DFT (LDA) gives open-framework Si (Si24) ((001) biaxial strain, ε = -2.25%) a computed E_g^dir of 0.413 eV. In the lab, unstrained Si (Cmcm) shows a smallest direct gap of 1.51 eV (single crystal, optical absorption).
DFT-PBE predicts that Sc2InAl2N5 [C2/m] has a computed E_g^dir of 2.006 eV.
DFT-HSE06 gives Ba2BiTaO6 [C2/m] a computed E_g^dir of 3.572 eV. In experiments on Ba2BiTaO6 (R-3), the band gap is 3.2 eV (film, 40 nm, optical absorption).
HSE06@PBE gives Ca3PbSe4 [Pmmm] a computed E_g^dir of 2.501 eV.
mBJ gives Pb2ZrTiO6 [I4mm] a computed E_g^dir of 3.280 eV.
DFT-PBEsol predicts that RbBe2BO3F2 [R32] ((0001) biaxial strain, ε = -3.6%) has a computed E_g^dir of 5.792 eV. Experiment gives unstrained RbBe2BO3F2 (R32) an optical gap of 8.18 eV (UV absorption edge).
DFT-PBE gives BiAlO3 [R-3c] a computed E_g^dir of 2.584 eV.
DFT-PBE predicts that YSc2AlN4 [I-4m2] (+1.5% uniaxial deformation along [100], cell otherwise fixed) has a computed E_g^dir of 0.443 eV.
DFT (LDA) predicts that tetragonal scheelite NaO4I has a computed E_g^dir of 1.797 eV.
HSE06@PBE predicts that Ag2PbGeSe4 [Ama2] (keeping the Ag2PbGeS4 lattice) has a computed E_g^dir of 1.448 eV.
DFT-PBE predicts that SnPbGeSi3N8 [Pm] has a computed E_g^dir of 1.112 eV.
DFT-PBEsol predicts that Al8As7Sb [Pm] (uniaxial strain ε = +2.4% along [010]) has a computed E_g^dir of 1.137 eV.
PBE+D3(BJ) gives BaZnF4 [R-3m] (at 15 GPa) a computed E_g^dir of 5.082 eV.
HSE06@PBE gives Mg3ZnS2Se2 [I4/mmm] (uniaxial strain ε = +2.25% along [100]) a computed E_g^dir of 1.934 eV.
HSE06@PBE predicts that Mg3Zn2O5 [C2/m] has a computed E_g^dir of 4.569 eV.
DFT (LDA) predicts that In3Al2P2Sb3 [Imm2] (on the lattice of In3Al2As2Sb3) (remark: doubtful: the gap is so narrow that the bands may be crossed or inverted) has a computed E_g^dir of 0.128 eV.